Simulation summary

C15 ZrCo$_2$ (Fd$\bar{3}$m) / BEEF-vdW / mean atomic volume: 14 Å3/atom; vs experiment: volume 13.89 Å³/atom (diffraction)
gamma-Ge3N4 (Fd-3m) / optB88-vdW / mean atomic volume: 10 Å3/atom